Task: estimate the DFT (LDA) result for Sr2Ni3O5 (Cmmm).
Answer: net magnetization 0.13 μB/atom

Task: estimate the TM result for In2Ga6N (No. 225) (remark: doubtful).
Answer: density of states N(E) averaged over approximately EF ± 0.2 eV 0.352 states/eV per atom

Task: estimate the CHGNet 0.3.0 (machine-learned potential) result for WAs (No. 62) (under biaxial strain of +1% in the (001) plane).
Answer: strain-induced change in total energy 1.312 meV atom⁻¹ and average in-plane normal stress (+ tensile, − compressive) 1.233 GPa

Q: What does r²SCAN+SOC give for Sr2GeTe4 (No. 11) (remark: doubtful: it includes the strain energy of another functional's geometry)?
A: The formation energy from the elements is -1.11 eV/atom.

Task: estimate the DFT-r2SCAN result for AuLi3I4 (No. 38).
Answer: conduction-band effective mass 0.26 m₀

Task: estimate the DFT-PBEsol result for Fe5Te8 (No. 12) (keeping the V5Te8 lattice) (remark: doubtful).
Answer: density of states N(E) averaged over approximately EF ± 0.4 eV 1.017 states/eV per atom

Task: estimate the r²SCAN+rVV10 result for C26H18N4Ni (No. 36) (external pressure of 2 GPa).
Answer: volume per atom 8.2 Å^3/atom
Experimentally, C26H18N4Ni (Cmc21) at ambient pressure has a volume of 9.38 Å³/atom (150 K, diffraction).

Q: What does Stillinger-Weber (force field) give for Zn3Hg3S2Se4 (No. 156)?
A: The lowest zone-center optical phonon frequency (negative if imaginary) is 27.89 cm-1.